{"formula": "Bi3SbTe6", "case": "iodine-on-tellurium substitution (I_{Te}) (site 3 of 6) in a sheet, 1 in every 12 substituted", "xc": "GGA-PBE", "substitution energy E_sub [eV]": 0.18}
{"formula": "SnGeHf2O6", "case": "2D slab", "xc": "MS2", "remark": "doubtful: it includes the strain energy of another functional's geometry", "mixing energy relative to isostructural SnHfO3 and GeHfO3 sheets [meV per atom]": -0.602}
{"formula": "AgNO2", "sg": "Imm2", "case": "sheet, 3 layers", "xc": "optB86b-vdW", "calculated min. direct gap [eV]": 1.243}
{"formula": "Li4AgCl5", "sg": "I4/mmm", "case": "(100) surface, 7.5 Å film", "xc": "HSE", "valence band maximum below the vacuum level [eV]": 7.31}
{"formula": "KH2PO3Te", "sg": "Cm", "case": "silicon-on-phosphorus substitution (Si_{P}), 1 in every 4 substituted", "xc": "GGA-PBEsol", "substitution energy E_sub [eV]": -0.83}
{"formula": "ZnGeCl6", "sg": "C2", "xc": "r2SCAN+D3(BJ)", "atomic volume [Å³/atom]": 22.9}
{"formula": "BiSb3Se4Te2", "sg": "Pm", "xc": "SevenNet-l3i5+D3(BJ) (machine-learned potential)", "ΔE_f [eV per atom]": -0.24}
{"formula": "intermetallic AgCuIn4", "sg": "I422", "xc": "r²SCAN", "ΔE_f [eV per atom]": -0.02}
{"formula": "GeSiO4", "sg": "Cmmm", "case": "(100) surface, 9.2 Å film", "xc": "WC", "calculated energy band gap [eV]": 2.52}
{"formula": "delafossite PdCoO2", "sg": "R-3m", "case": "(11-20) surface, 7.0 Å film", "xc": "GGA-PBE", "work function [eV]": 4.48, "observed": "PdCoO2 (R-3m): work function = 7.8 eV (single crystal, (0001) face, scanning tunnelling microscopy)"}
{"formula": "HfTiCo3GeSi3", "sg": "Pm", "xc": "DFT-LDA", "remark": "doubtful: it includes the strain energy of another functional's geometry", "energy of mixing ΔE_mix (reference states: Ti2Co3GeSi3 and Hf2Co3GeSi3, both in space group Amm2) [meV per atom]": -0.642}
{"formula": "intermetallic CoPd(11-20) surface", "sg": "P-6m2", "case": "film 6.6 angstroms in thickness", "xc": "GGA-PBEsol", "electronic density of states near the Fermi level (within about 0.2 eV) [states/eV per atom]": 1.364, "spin polarization ratio near the Fermi energy [%]": -72.87, "maximum local spin moment [μB]": 1.977}
{"formula": "chalcopyrite copper gallium selenide(110) surface", "case": "film 4.0 angstroms in thickness", "xc": "PBE+U", "valence band maximum below the vacuum level [eV]": 5.96}
{"formula": "monoclinic cupric fluoride", "sg": "P2_1/c", "xc": "PET-MAD-S 1.6 (machine-learned potential)", "atomic volume [Å³/atom]": 11.4, "observed": "volume = 11.57 Å³/atom (diffraction)"}
{"formula": "LiIO3", "sg": "P3", "xc": "HSE", "calculated largest spacing between adjacent energy levels near the Fermi level [eV]": 5.201, "calculated gap between the highest occupied and lowest unoccupied levels [eV]": 5.201, "observed": "LiIO3 (P63): band gap = 4.0 eV (298 K)"}
{"formula": "Ga2TeSSe", "sg": "Cc", "xc": "GGA-PBE", "ΔE_f [eV per atom]": -0.52}
{"formula": "AlPN2", "case": "germanium-on-aluminum substitution (Ge_{Al}) in a sheet, 25% Ge doping", "xc": "GGA-PBEsol", "remark": "doubtful", "work function [eV]": 4.12}
{"formula": "GaPO4 (gallium orthophosphate)", "sg": "C222_1", "xc": "MACE-MPA-0 (machine-learned potential)", "atomic volume [Å³/atom]": 15.5, "observed": "volume = 13.89 Å³/atom (diffraction)"}
{"formula": "intermetallic CuIrAl", "sg": "Pmmm", "case": "neutral interstitial carbon (C_{i}), pure-element reservoirs, 24-atom supercell", "xc": "PET-MAD-S 1.6 (machine-learned potential)", "ΔE_f [eV]": 0.90}
{"formula": "FeB-type lanthanum monosilicide(010) surface", "case": "film 7.9 angstroms in thickness", "xc": "vdW-DF-cx", "calculated energy band gap [eV]": 0.00, "observed": "bulk LaSi (Pnma): band gap = 0 eV (metallic, no gap)"}
{"formula": "TaNb2CN2", "sg": "Immm", "xc": "GGA-PBEsol", "electronic density of states near the Fermi level (within about 0.2 eV) [states/eV per atom]": 0.424}
{"formula": "chalcopyrite magnesium silicon nitride(110) surface", "case": "film 6.5 angstroms in thickness", "xc": "GGA-PBEsol", "electron affinity [eV]": 2.92}
{"formula": "lanthanum copper oxide LaCuO3", "sg": "R-3c", "case": "(11-20) surface plane, film 8.2 angstroms in thickness", "xc": "GGA-PBEsol", "electronic density of states near the Fermi level (within about 0.2 eV) [states/eV per atom]": 0.444}
{"formula": "tetragonal iron(II) telluride", "case": "2D slab, number of layers: 3", "xc": "optB88-vdW", "net magnetization [μB/atom]": 1.04}